DFT results

We ran BEEF-vdW on Sc3Ir2Cu [P4/mmm] (remark: doubtful: it includes the strain energy of another functional's geometry) and found that its energy of formation is -0.8 eV/atom.
We ran DFT-r2SCAN on Mn substituting for Rh in RhBiS2 [R-3m] (25% Mn) and found that its density of states within about 0.4 eV of the Fermi level is 0.249 states/eV per atom, its spin polarisation near the Fermi level is 38.13 % and its largest spin moment on one atom is 3.695 μB.
When the Ta<sub>3</sub>Ru<sub>4</sub>Al (11-20) surface [R-3m] (6.6 Å thick film) is calculated with DFT-HSE06, the work function is 4.7 eV.
We ran optB86b-vdW on the (11-20) surface of RbHS [R3m] (12.9 Å film) and found that its electron affinity is 2.0 eV.
When ordered YSc<sub>1.5</sub>Al<sub>0.5</sub>N<sub>3</sub> [C2] is calculated with r2SCAN+SOC, the calculated widest gap near the Fermi level is 0.749 eV and the calculated gap between filled and empty levels is 0.749 eV.
When the Au<sub>3</sub>InSbBi (001) surface [P2<sub>1</sub>/m] (8.8 Å thick film) is calculated with DFT (LDA), the density of states within about 0.2 eV of the Fermi level is 0.398 states/eV per atom.
When RuIr<sub>2</sub>Co [Cm] is calculated with DFT-HSE06 (remark: doubtful: it includes the strain energy of another functional's geometry), the energy of formation is 0.0 eV/atom.
When a Te<sub>Si</sub> center in chalcopyrite MgSiAs<sub>2</sub> (1 in every 8 substituted) is calculated with r2SCAN+rVV10, the calculated widest gap near the Fermi level is 0.520 eV and the calculated gap between filled and empty levels is 0.182 eV. When undoped MgSiAs2 (I-42d) is measured, the band gap is 1.83 eV.
When Ac<sub>2</sub>Cu<sub>2</sub>O<sub>2</sub>SeS [Imma] is calculated with MACE-MPA-0 (machine-learned potential), the shear modulus (Hill average) is 27.60 GPa, the Young's modulus (Hill average) is 72.79 GPa, the highest zone-centre vibration of the computed cell is 472.8 cm⁻¹, the energy of mixing from AcCuOS and AcCuOSe in the P4/nmm structure is -1.678 meV/atom, the Poisson's ratio (Hill average) is 0.318 and the longitudinal speed of sound in a polycrystal is 3.653 km/s.
We ran HSE12 on the (110) surface of Sc3MoN4 [P2/c] (7.9 Å film) and found that its calculated smallest direct gap is 0.914 eV.
We ran r2SCAN+SOC on the (110) surface of half-Heusler TiIrAs [F-43m] (8.3 Å film) and found that its surface energy is 1.9 J/m2.
When Y<sub>4</sub>AgZn [P4/mmm] is calculated with DFT-PBEsol, the density of states within about 0.2 eV of the Fermi level is 1.418 states/eV per atom, the shear modulus (Hill average) is 28.96 GPa, the Young's modulus (Hill average) is 73.90 GPa, the elastic constant C11 is 82.11 GPa, the elastic constant C12 is 41.85 GPa and the elastic constant C13 is 41.37 GPa.
When the (100) surface of UOSe [P4/nmm] (5.7 Å film) is calculated with DFT-PBEsol, the net moment is 0.7 μB/atom.
When Y<sub>2</sub>Pt<sub>3</sub>CuGa<sub>4</sub> [C222] is calculated with DFT-HSE06, the density of states within about 0.4 eV of the Fermi level is 0.429 states/eV per atom.
We ran r2SCAN+SOC on the Zr<sub>2</sub>Ir<sub>6</sub>B (111) surface [Fm-3m] (18.6 Å thick film) and found that its work function is 5.2 eV.
When Zr<sub>6</sub>PtPd [I4/mmm] is calculated with r2SCAN+D3(BJ)-ATM, the density of states within about 0.2 eV of the Fermi level is 0.754 states/eV per atom.